compound	space group	method	shear modulus [GPa]	Young's modulus [GPa]	Poisson ratio	density [g/cm³]	hydrostatic bulk modulus [GPa]	universal anisotropy index	experiment
K2Li2HfSe4	C2/m	r2SCAN	22.0	54.4	0.24	4.47	34.1	0.57	-
CaAg2In	Fm-3m	r2SCAN	19.5	52.8	0.36	7.17	61.7	0.97	-
Y6AgZn5	Cmmm	r2SCAN	35.3	89.9	0.27	5.86	66.4	0.44	-
Ti5Co6In	Cmmm	r2SCAN	95.2	238	0.25	7.21	161	0.02	-
La3MgN	Cmmm	r2SCAN+rVV10	28.9	72.9	0.26	5.48	50.3	0.19	-
Ga2O3	P6_3/mmc	r2SCAN	85.2	226	0.33	6.11	214	0.73	Ga2O3 (C2/m): shear modulus = 79.9 GPa (single crystal, resonant ultrasound spectroscopy); Ga2O3 (hexagonal): density = 6440 kg/m³; Ga2O3 (β, C2/m): Young's modulus = 261 GPa (single crystal, nanomechanical resonators), Poisson's ratio = 0.295 (298 K, Voigt average of measured single-crystal stiffnesses), bulk modulus = 202 GPa
Sc5CoGa2	Pbam	r2SCAN	43.1	109	0.27	4.51	77.0	0.51	-
Ba2In5Ge3	P-4m2	r2SCAN	16.8	44.9	0.33	6.36	44.8	0.78	-
SrLaPd4	F-43m	r2SCAN	30.9	84.3	0.36	9.00	102	0.60	-
KYS2	R-3m	r2SCAN+rVV10	32.2	79.4	0.23	3.13	49.1	0.50	-
Hf3Zr2In2	C2/m	r2SCAN	53.3	137	0.28	10.2	104	0.89	-
C4H6FN3Zn	I-42d	r2SCAN+rVV10	10.9	29.9	0.37	2.09	38.9	5.4	-
Ca2(BO3)Cl	P2_1/c	r2SCAN	33.2	85.9	0.29	2.78	67.2	0.53	-
Zr2PdGa2	P4/mbm	r2SCAN	64.6	167	0.30	7.91	136	1.4	-
Al4SnS7	Pc	r2SCAN	20.2	50.8	0.26	2.68	34.3	0.66	-
FeB2	P6_3/mmc	r2SCAN	190	460	0.21	5.65	260	1.0	-
Y3MgRh4	R-3m	r2SCAN	44.5	119	0.33	7.80	117	0.02	-
LaCo6Si6	P6/mmm	r2SCAN	107	269	0.26	6.71	182	0.46	-
Ti5TaIn2	I4/mmm	r2SCAN	52.8	137	0.30	7.37	112	1.5	-
Y8CoAu2	C2/m	r2SCAN	25.7	66.9	0.30	6.58	55.6	0.50	-
Sn4Te5	P-3m1	r2SCAN+rVV10	12.5	33.5	0.34	6.46	35.2	1.3	-
Ni2Te3	R-3c	r2SCAN	29.7	79.6	0.34	7.70	82.0	0.87	NiTe1.5 (alloy): density = 7.87 g/cm³ (powder, X-ray density)
InGeSe	R-3m	r2SCAN+rVV10	20.5	51.3	0.25	5.41	32.3	1.3	-
C11H8FeN4O7	P-1	r2SCAN+rVV10	7.3	19.8	0.35	1.74	16.3	6.8	-
Ca3IrN3	Cmcm	r2SCAN	56.8	143	0.26	5.41	97.3	0.35	-
Cs2Sn2O3	Pnma	r2SCAN+rVV10	10.7	26.6	0.24	4.99	13.9	4.6	density = 4.84 g/cm³ (orthorhombic)
Sr2CuF6	Cmce	r2SCAN	31.4	82.3	0.31	4.37	72.4	0.08	Sr2CuF6 (P-4b2): density = 4.29 g/cm³ (powder, direct density measurement)
Ru2GeAs	Pmc2_1	r2SCAN	100	257	0.29	9.79	198	0.15	-
Ca3Pt4Zn4	Immm	r2SCAN	31.3	84.6	0.35	9.24	95.9	0.46	-
ordered Ba0.5Sr0.5Sn	Pmc2_1	r2SCAN	21.2	52.5	0.24	5.15	33.4	0.20	-
IrZnGa4	I4/mcm	r2SCAN	25.4	70.5	0.39	9.05	105	5.3	-
HfTi2Ni4As4	Pm	r2SCAN	74.6	192	0.29	8.20	150	0.09	-